FePdAs in P4/nmm; rVV10; transverse speed of sound in a polycrystal 1.800 km/s; elastic Debye temperature 248.3 K
trigonal AuIn2SnBi in #156, +1.5% biaxial strain in the (0001) plane; hybrid DFT (HSE06); calculated band gap 0.00 eV
cubic MnFe7 in #225; r2SCAN+rVV10; formation energy 0.12 eV/atom
tetragonal HfSi5N8 in #82; vdW-DF3-opt2; mean electron effective mass 0.82 m_e
MnPt3 in P4/mmm, +1.6% biaxial strain in the (001) plane; v2-sregTM; density of states within about 0.4 eV of the Fermi level 0.868 states/eV per atom; largest spin moment on one atom 3.474 μB; vs measured: unstrained MnPt3 (Cu3Au type, Pm-3m): ordered moment 3.64 μB (for Mn, ordered state)
orthorhombic Y4PtAl3 in #25; DFT (r2SCAN); volume 24.2 Å³/atom
tetragonal Zr6Co4AgAu in #139, -0.5% uniaxial strain along [001]; PET-MAD-S 1.6 (machine-learned potential); volume 17.2 Å³/atom
Hf2CSe MAX phase; hybrid DFT (HSE06) (remark: doubtful: it includes the strain energy of another functional's geometry); formation energy -1.34 eV/atom
CoPt3 in P4/nmm; DFT (LDA); formation energy 0.00 eV/atom
MoSe2 in C2/m, at 1 GPa; r2SCAN+rVV10; lattice constant a 13.64 Å; lattice constant b 3.291 Å; lattice constant c 5.925 Å; density 6.856 g/cm³; mean distance to the nearest neighbour 2.532 Å; shortest distance from Se to its first shell of neighbours 2.498 Å; vs measured: MoSe2 (2H, P63/mmc) at ambient pressure: density 6.9 g/cm³
moganite (SiO2) in C2/c, +3% shear strain between [010] and [001]; DFT (PBEsol); mean electron effective mass 0.50 m_e; vs measured: SiO2 (amorphous): electron mass 0.5 m_e (film, tunnelling effective mass, thermally grown thin oxide, Fowler-Nordheim tunnelling)
triclinic C4H5N3O2 in #1, at 3 GPa; HSE06+D3(BJ); calculated band gap 3.23 eV
Mn3Pt in Pm-3m, spins parallel; DFT (r2SCAN) (remark: doubtful); volume 15.2 Å³/atom
La2ZnIrO6 in P21/c; DFT (r2SCAN); shortest distance from La to its first shell of neighbours 2.405 Å; longest distance from La to its first shell of neighbours 2.781 Å
orthorhombic NiTa2O6 in #65; PBE0 (remark: not the ground state); largest spin moment on one atom 1.733 μB; median energy of the optical transitions 9.706 eV; vs measured: NiTa2O6 (P42/mnm): ordered moment 1.6 μB (for Ni, 1.5 K, neutron powder diffraction)
tetragonal In2B3N5 in #119, at 2 GPa; DFT (PBEsol); volume 8.9 Å³/atom
monoclinic HfPtSe4 in #12; DFT (LDA); density of states within about 0.2 eV of the Fermi level 0.132 states/eV per atom
NiAs-type NbS, -0.75% uniaxial strain along [11-20]; r2SCAN+SOC; volume 15.6 Å³/atom; vs measured: unstrained NbS (P63/mmc): volume 15.42 Å³/atom (diffraction)
triclinic TaNb2Si6 in #1; DFT (r2SCAN); density of states within about 0.4 eV of the Fermi level 0.296 states/eV per atom; energy relative to the C222 order 0.065 meV/atom
orthorhombic Rb2PdPtO4 in #38, -1.2% biaxial strain in the (100) plane; DFT (PBEsol); density of states within about 0.2 eV of the Fermi level 0.759 states/eV per atom; energy relative to the unstrained cell 1.550 meV/atom; mean in-plane stress, positive in tension -0.739 GPa
tetragonal LuCrRh6 in #123; DFT (PBEsol); elastic constant C33 351.4 GPa; elastic constant C44 145.7 GPa; Poisson's ratio (Hill average) 0.270; longitudinal speed of sound in a polycrystal 5.723 km/s; transverse speed of sound in a polycrystal 3.214 km/s; elastic Debye temperature 440.0 K
tetragonal Nb3Cr5C4 in #99, spins alternating (110) planes; DFT (PBEsol); calculated band gap 0.00 eV
tetragonal TaPt4Al5 in #123; WC; density of states within about 0.2 eV of the Fermi level 0.412 states/eV per atom
triclinic LiAg3C4N4S4 in #1; PET-OMAD-S (machine-learned potential); volume 17.5 Å³/atom